{"formula": "Pb4Hg4Se7S", "sg": "P3m1", "xc": "GGA-PBEsol", "volume [Å³/atom]": 28.7}
{"formula": "Ta4In", "sg": "I4/m", "xc": "r²SCAN", "volume [Å³/atom]": 18.8}
{"formula": "NbAuAl", "sg": "I4mm", "xc": "GGA-PBEsol", "volume [Å³/atom]": 16.3}
{"formula": "MgCu₂SiS₄", "sg": "#121", "expt.": "MgCu2SiS4 (Pmn21): volume = 18.83 Å³/atom (293 K, diffraction)", "xc": "GGA-PBEsol", "volume [Å³/atom]": 18.3}
{"formula": "PdTeI₂", "sg": "#11", "xc": "rev-vdW-DF2", "remark": "doubtful: this method may have relaxed the cell to another structure than the given one", "volume [Å³/atom]": 30.7}
{"formula": "W₃Mo₂S₁₀ (tungsten molybdenum sulfide)", "sg": "#8", "xc": "PET-OMAD-S+D3(BJ) (machine-learned potential)", "volume [Å³/atom]": 16.3}
{"formula": "Rb₂MoO₂S₂", "sg": "#15", "xc": "HSE", "volume [Å³/atom]": 27.0}
{"formula": "K₂InCl₃ (potassium indium chloride)", "sg": "#71", "xc": "GGA-PBEsol", "volume [Å³/atom]": 30.6}
{"formula": "Cu₂AgSn₃Sb₃ (copper silver tin antimonide)", "sg": "#146", "xc": "rVV10", "volume [Å³/atom]": 25.6}
{"formula": "Ti₁₂AlCd₃P₂ (titanium aluminum cadmium phosphide)", "sg": "#174", "xc": "rMS-RPBEl", "volume [Å³/atom]": 17.2}
{"formula": "V-Ni-Zn compound VNi₂Zn", "sg": "#123", "xc": "GGA-PBEsol", "volume [Å³/atom]": 11.5}
{"formula": "TeP₂O₆Cl₂", "sg": "#147", "xc": "HSE06+D3", "volume [Å³/atom]": 20.1}